Task: estimate the HSE06@PBE result for tetragonal GaAl₂N₃ [I4̄m2].
Answer: theoretical bandgap 4.5 eV
When GaAl2N3 (alloy, P63mc) is measured, the band gap is 4.87 eV (film, optical transmittance and reflectance).

Task: estimate the r2SCAN result for AlIn2N2P [I-4m2].
Answer: atomic volume 16 Å3/atom

Q: What does PBEsol give for rock-salt muriate of potash [Fm3̄m]?
A: The aggregate compressional wave velocity VP is 3.970 km/s, the S-wave velocity of the polycrystalline material is 2.220 km/s and the θD from the mean sound velocity is 235.6 K.
As measured, it has a longitudinal speed of sound of 3.915 km/s (NaCl structure, polycrystal, derived from elastic constants and density, VRH average), a transverse speed of sound of 2.182 km/s (rock salt, 298 K, Hill average from single-crystal elastic constants, ultrasonic pulse) and a Debye temperature of 227 K (from elastic constants at ordinary temperatures).

Q: What does GW (G0W0@PBE) give for antiperovskite potassium auride oxide?
A: The theoretical direct band gap is 0.885 eV.

Q: What does PBE give for antifluorite Mg2Ge [Fm-3m]?
A: The Poisson's ratio (Voigt–Reuss–Hill average) is 0.168, the aggregate compressional wave velocity VP is 5.934 km/s, the S-wave velocity of the polycrystalline material is 3.749 km/s and the θD from the mean sound velocity is 438.4 K.
Measurements on it find a Debye temperature of 488 K.

Task: estimate the PBEsol result for LaRh2Si2 [I4/mmm] (on the lattice of LaCu2Si2).
Answer: ⟨dNN⟩ 2.543 Å and average of the 4 shortest interatomic distances from the Rh site 2.390 Å

Task: estimate the GW (G0W0@PBE) result for zinc-blende aluminium antimonide.
Answer: theoretical direct band gap 2.279 eV
As measured, it has a smallest direct gap of 2.27 eV (300 K).

Task: estimate the PET-OMAD-S (machine-learned potential) result for cubic AgAl₃ [Pm3̄m].
Answer: atomic volume 16 Å3/atom